Computed values

According to GGA-PBE, FeIrLi2O4 [R-3m] (remark: doubtful: the run may have ended in a false, metastable or unconverged electronic or spin state) has a N(E) within ~0.2 eV of EF of 0.974 states/eV per atom, a spin polarization around the Fermi energy of 2.54 % and a maximum spin magnetic moment on a single atom of 1.871 μ_B. According to HSE06@PBE, NbO5Ta [P2/m] (under 20 GPa pressure) has a computed energy gap of 4.23 eV. According to PET-OMat-S+D3(BJ) (machine-learned potential), Bi3SSbTe5 [P1] has a bulk modulus K of 36 GPa. At the GGA-PBE level, 2H-copper gallium oxide [P6_3/mmc] shows a computed direct band gap of 1.447 eV. When CuGaO2 (Pna21) is measured, the band gap is 1.47 eV (powder, diffuse reflectance absorption edge). At the MACE-MPA-0 (machine-learned potential) level, InAlGa2P4 [Cm] shows an enthalpy of formation of -0.40 eV per atom. At the PBE+D3 level, Ga3NAs2 [I-4m2] (remark: without LO-TO splitting) shows a highest-frequency Γ mode without LO–TO splitting of 433 cm⁻¹. At the r²SCAN level, MoCo2Si6 [P-3m1] (at 5 GPa) shows a N(E) within ~0.2 eV of EF of 0.318 states/eV per atom. According to PET-MAD-S 1.6 (machine-learned potential), AuCl3In2 [P-3m1] has a lowest ω_opt(Γ) (< 0 if imaginary) of -77.97 cm⁻¹. According to GGA-PBEsol, AlNiO6Y2 [R-3] (under biaxial strain of -2% in the (0001) plane) has a mean atomic volume of 10.0 A^3/atom. At the GFN1-xTB (tight binding) level, ordered GaP0.25As0.75 [I-42m] (under biaxial strain of -4.5% in the (001) plane) shows a strain-induced change in total energy of 30.12 meV/atom and a direction-averaged in-plane stress σip (positive for tension) of -4.872 GPa. At the GGA-PBE level, CoCuGe2 [Pmn2_1] (under biaxial strain of -1% in the (100) plane) shows a N(E) within ~0.2 eV of EF of 0.390 states/eV per atom. According to DFT-LDA, ZnSnN2 [P3m1] has a mean atomic volume of 13.2 A^3/atom. At the r²SCAN level, CSiSn2 [P3m1] (-1.2% [0001] uniaxial strain) shows a N(E) within ~0.2 eV of EF of 0.114 states/eV per atom. At the GGA-PBE level, CuS3Sr2 [P-6] shows a magnetic moment per atom of 0.16 μ_B/atom. According to WC, BaSr3F8 [R-3m] (+1% biaxial strain in the (0001) plane) has an average electron effective mass of 0.49 m_0. At the GGA-PBE level, Al3Cu2Rh [P4mm] (under 1.5 GPa pressure) shows a mean atomic volume of 14.2 A^3/atom. At the GGA-PBEsol level, Hf2TiCN2 [Pm] shows a N(E) within ~0.4 eV of EF of 0.307 states/eV per atom. According to GGA-PBEsol, AlIn5P6 [P-4m2] has an a-axis length of 4.109 Å, a c of 17.40 Å, a calculated density of 4.449 g/cm^3 and a mean distance to the closest neighbouring atom of 2.503 Å. According to GGA-PBE, BiGeInTe4 [I-4m2] (under 2 GPa pressure) has a volume change of -4.661 %. At the r²SCAN level, Al3CuPt [P3m1] (under biaxial strain of +2% in the (0001) plane) shows a N(E) within ~0.2 eV of EF of 0.172 states/eV per atom and a direction-averaged in-plane stress σip (positive for tension) of 5.481 GPa. At the GGA-PBE level, SiGeO4 [P21] (+3% biaxial strain in the (001) plane) shows a strain-induced change in total energy of 3.179 meV/atom and a direction-averaged in-plane stress σip (positive for tension) of 1.145 GPa. According to rev-vdW-DF2, CdMoO6S [P-42_1m] has an enthalpy of formation of -1.54 eV per atom. According to PET-OMat-S (machine-learned potential), C4Si3Ta [P3m1] has a second-order elastic constant C44 of 72.70 GPa, a νH of 0.258, a longitudinal sound speed in the polycrystalline material of 7.873 km s⁻¹, an isotropic aggregate VS of 4.499 km s⁻¹ and a θD from the mean sound velocity of 660.7 K. At the GGA-PBEsol level, ScAlN2 [R3m] (+1.5% biaxial strain in the (10-10) plane) shows a mean atomic volume of 12.5 A^3/atom.